Simulation summary

When ScGaAl2N4 (No. 156) (-1% strain applied along the [0001] axis) is calculated with GGA-PBEsol, the atomic volume is 11.5 Å3/atom.
When TiCuZn (No. 99) is calculated with PET-OMat-S (machine-learned potential), the atomic volume is 14.4 Å3/atom.
When Al2NP (No. 160) (pressure: 10 GPa) is calculated with PBEsol+D3(BJ), the atomic volume is 13.5 Å3/atom.
We ran vdW-DF3-opt2 on Ti2O3 (titanium(III) oxide) (No. 71) and found that its atomic volume is 10.5 Å3/atom. Measurements on Ti2O3 (R-3c) find a volume of 10.53 Å³/atom (diffraction).
When AgHg2GaTe4 (I-42m) is calculated with PET-OMAD-S (machine-learned potential), the atomic volume is 32.3 Å3/atom.
When BaRuIn3 (Pm-3m) is calculated with SOGGA, the atomic volume is 26.9 Å3/atom.
We ran r²SCAN on Fe7Ga (No. 139) (under biaxial strain of +3% in the (110) plane) and found that its atomic volume is 12.1 Å3/atom.
We ran r2SCAN-L on LaPtP (P-6m2) and found that its atomic volume is 21.3 Å3/atom.